Computed values

Within PBE, Cd<sub>3</sub>Zn<sub>2</sub>S<sub>5</sub> (space group R3m) (uniaxially strained by -2% along [11-20]) is found to have an average volume per atom of 23.5 Å^3/atom.
ZrCoH<sub>2</sub> (space group Cmmm) was studied in PBE, where its average volume per atom equals 8.8 Å^3/atom.
Within PET-OMAD-S (machine-learned potential), MgZnO<sub>2</sub> (space group P3m1) (ε<sub>biax</sub> = +1% in the (0001) plane) is found to have an average volume per atom of 11.9 Å^3/atom.
Within PBE, Zr<sub>2</sub>TiN<sub>3</sub> (space group C2/m) (C2/m ordered phase, 44% dissimilar pairs) is found to have an average volume per atom of 11.3 Å^3/atom.
Hf<sub>3</sub>Al<sub>3</sub>C<sub>5</sub> (space group P6<sub>3</sub>/mmc) (ε<sub>biax</sub> = +1% in the (10-10) plane) was studied in PBE, where its average volume per atom equals 12.2 Å^3/atom.
Mg3Sb2 (space group P-3m1) (-3% biaxial strain in the (10-10) plane) was studied in LAK, where its average volume per atom equals 26.0 Å^3/atom. When unstrained Mg3Sb2 (P-3m1) is measured, the volume is 26.18 Å³/atom (diffraction).
Zr<sub>3</sub>Ti<sub>4</sub>N<sub>7</sub> (space group C2/m) (uniaxially strained by -0.8% along [001]) was studied in PET-OMAD-S (machine-learned potential), where its average volume per atom equals 10.4 Å^3/atom.
TiTa<sub>2</sub>NbSi<sub>8</sub> (space group Pmm2) was studied in r2SCAN, where its average volume per atom equals 14.7 Å^3/atom.